Benchmark for C4H10ONBr (P21/c)

Volume. Calculations give 8.95 Å³/atom with r2SCAN+rVV10. In the lab it is 9.24 Å³/atom (173 K, diffraction).